{"compound": "Mg2SnGeO6", "space_group": "R3", "method": "evGW@r2SCAN", "calculated band gap [eV]": 6.42}
{"compound": "Lu2Sc2InN5", "space_group": "R3m", "method": "vdW-DF2", "energy of formation [eV per atom]": -1.44}
{"compound": "ZrSc3Au4", "space_group": "I4mm", "method": "r2SCAN meta-GGA", "remark": "doubtful: the cell and its end members may not have kept one structure", "energy of mixing from ZrAu and ScAu in the P4/nmm structure [meV/atom]": 43.80}
{"compound": "Ca2RuRhGe2", "space_group": "P-4m2", "method": "DFT (PBEsol)", "energy of formation [eV per atom]": -0.68}
{"compound": "CdTe", "space_group": "Cmc2_1", "method": "DFT-LDA", "volume [Å³ per atom]": 32.6, "observed": "CdTe (F-43m): volume 34.01 Å³/atom (diffraction)"}
{"compound": "Mo2RhAl", "space_group": "Pmmm", "method": "vdW-DF-C09", "remark": "doubtful: it includes the strain energy of another functional's geometry", "energy of formation [eV per atom]": -0.23}
{"compound": "In4HgSeTe2", "space_group": "P2/m", "method": "PET-MAD-S 1.6 (machine-learned potential)", "energy of formation [eV per atom]": -0.34}
{"compound": "SrPbTeO6", "space_group": "P312", "system": "applied [0001]–[11-20] shear of +4.5%", "method": "HSE06 hybrid DFT", "calculated band gap [eV]": 3.35}
{"compound": "LiZrCu4", "space_group": "F-43m", "method": "PET-OMat-S (machine-learned potential)", "shear modulus (Hill average) [GPa]": 47.80, "Young's modulus (Hill average) [GPa]": 124.8, "elastic constant C11 [GPa]": 157.7, "elastic constant C12 [GPa]": 81.30, "elastic constant C44 [GPa]": 55.51, "Poisson's ratio (Hill average)": 0.305}
{"compound": "A15 Zr3Au", "method": "PET-OMAD-S (machine-learned potential)", "shear modulus (Hill average) [GPa]": 60.49, "Young's modulus (Hill average) [GPa]": 155.0, "elastic constant C11 [GPa]": 221.4, "elastic constant C12 [GPa]": 66.68, "elastic constant C44 [GPa]": 51.26, "Poisson's ratio (Hill average)": 0.281}
{"compound": "ZrAs", "space_group": "P63/mmc", "system": "started as NiAs type", "method": "DFT-LDA", "volume [Å³ per atom]": 19.8}
{"compound": "TaNbPt2Pd8", "space_group": "C2/m", "method": "r2SCAN meta-GGA", "lowest optical phonon at the zone centre (negative if imaginary) [cm⁻¹]": 60.37}
{"compound": "YHBrI", "space_group": "P63mc", "method": "HSE06+D3", "calculated band gap [eV]": 4.09}
{"compound": "Hf2Co", "space_group": "I4/mcm", "method": "r2SCAN meta-GGA", "resistivity at 300 K [μΩ cm]": 83.2}
{"compound": "NbAgCo3Ni", "space_group": "R3m", "method": "r2SCAN meta-GGA", "lowest optical phonon at the zone centre (negative if imaginary) [cm⁻¹]": 121.9}
{"compound": "Pt3Rh", "space_group": "Pm-3m", "system": "at 4 GPa", "method": "SCAN", "density of states within about 0.2 eV of the Fermi level [states/eV per atom]": 1.617, "mean Fermi velocity [10⁵ m/s]": 3.529}
{"compound": "In2Ga2As3Sb", "space_group": "Amm2", "method": "HSE06 hybrid DFT", "calculated band gap [eV]": 0.00}
{"compound": "Cu2InGaS4", "space_group": "I-4", "system": "on the lattice of Cu2InGaSe4", "method": "HISS", "calculated smallest direct gap [eV]": 1.713}
{"compound": "SrMn2H6", "space_group": "P6/mmm", "method": "DFT (PBEsol)", "energy of formation [eV per atom]": -0.24}
{"compound": "Ni3PdAg", "space_group": "C2/c", "method": "HSE06 hybrid DFT", "remark": "doubtful: the cell isn't fully relaxed", "net moment [μB per atom]": 0.59}
{"compound": "Gd4P3Sb", "space_group": "Cmmm", "method": "PET-OMat-S (machine-learned potential)", "remark": "without LO-TO splitting", "top optical phonon [cm⁻¹]": 267}
{"compound": "TaNbCu3Ag3", "space_group": "P4mm", "method": "HSE06 hybrid DFT", "volume [Å³ per atom]": 15.3}
{"compound": "TaNbCSe2", "space_group": "P3m1", "method": "r2SCAN+rVV10", "volume [Å³ per atom]": 17.5}
{"compound": "BaMgAsH", "space_group": "P3m1", "method": "optB88-vdW", "energy of formation [eV per atom]": -1.02}
{"compound": "GaAl2BP4", "space_group": "Pmm2", "method": "SevenNet-l3i5 (machine-learned potential)", "volume [Å³ per atom]": 17.7}
{"compound": "NiSe2", "space_group": "P-3m1", "method": "HSE06+D3(BJ)", "lowest optical phonon at the zone centre (negative if imaginary) [cm⁻¹]": 145.8}
{"compound": "CsRbLi2Se2", "space_group": "P4mm", "method": "r2SCAN meta-GGA", "calculated band gap [eV]": 2.90}
{"compound": "Sc2InYN4", "space_group": "P4mm", "method": "mBJ", "mean electron mass [electron masses]": 0.41}
{"compound": "Cd8SeTe7", "space_group": "P-42m", "method": "N12", "energy of formation [eV per atom]": -0.40}
{"compound": "CaCo2SiGa", "space_group": "I4mm", "system": "lattice fixed to that of CaCo2SiSb", "method": "HSE06 hybrid DFT", "density of states within about 0.2 eV of the Fermi level [states/eV per atom]": 0.370}
{"compound": "Cs3Sc2AlSb3H3", "space_group": "R3", "method": "PET-MAD-S 1.6+D3(BJ) (machine-learned potential)", "lowest optical phonon at the zone centre (negative if imaginary) [cm⁻¹]": 55.45}
{"compound": "Au2InGaTe4", "space_group": "I-4", "system": "at 8 GPa", "method": "HSE06 hybrid DFT", "calculated band gap [eV]": 0.64}